Calculated properties

compound  space group  case  theory  remark  result  observed
C$_{2}$Cd$_{2}$Co$_{3}$Ni$_{3}$  P4mm, tetragonal  -  r2SCAN meta-GGA  -  net magnetic moment μ 0.4 μB per atom  -
BaFe$_{2}$S$_{4}$  P6$_{3}$22, hexagonal  +1% uniaxial strain along [11-20]  DFT (PBEsol)  -  volume 25 Å³ per atom  -
In  I$\bar{4}$3d, cubic  -2% biaxial strain in the (001) plane  PET-OMAD-S (machine-learned potential)  -  volume 25 Å³ per atom  unstrained In (I4/mmm): volume = 26.14 Å³/atom (diffraction)
Si2GeO6  C222  -1% uniaxial strain along [100]  PBEsol+D3  doubtful  directionally averaged hole effective mass (harmonic mean) 2.507 m0  -
Br$_{6}$CeLa  P$\bar{6}$, hexagonal  -  DFT (PBE)  -  largest local magnetic moment (spin contribution) 0.993 Bohr magnetons  -
Pb$_{4}$SSe$_{2}$Te  Pmm2, orthorhombic  -  WC  -  ΔH$_{f}$ -0.5 eV/atom  -
demicheleite-(I) (BiSI)  Pnma  -  r²SCAN+D3(BJ)  doubtful  directionally averaged hole effective mass (harmonic mean) 1.009 m0  -
B$_{2}$Fe  P6/mmm, hexagonal  -  WC  -  net magnetic moment μ 0.2 μB per atom  -
CrO$_{6}$W  Pm, monoclinic  -  PET-OMAD-S+D3(BJ) (machine-learned potential)  -  volume 15 Å³ per atom  -
MoN$_{2}$W  Pmm2, orthorhombic  -1% uniaxial strain along [001]  DFT (PBE)  -  D(E) averaged from about 0.2 eV below to about 0.2 eV above E$_{F}$ 0.529 states/eV per atom; mean Fermi velocity ⟨v$_{F}$⟩ 5.392 10⁵ m/s; energy relative to the unstrained structure 1.710 meV/atom; axial stress under uniaxial loading (tensile positive) -5.258 GPa  -
AlAs$_{4}$BGa$_{2}$  P3m1, trigonal  -3% uniaxial strain along [1-100]  DFT (PBE)  -  energy relative to the unstrained structure 6.687 meV/atom; axial stress under uniaxial loading (tensile positive) -3.426 GPa  -
AuBiO2  P3m1  -  MACE-MPA-0 (machine-learned potential)  doubtful: it relaxed to a cell whose proportions differ from the given one's by over 8%  volume 19 Å³ per atom  -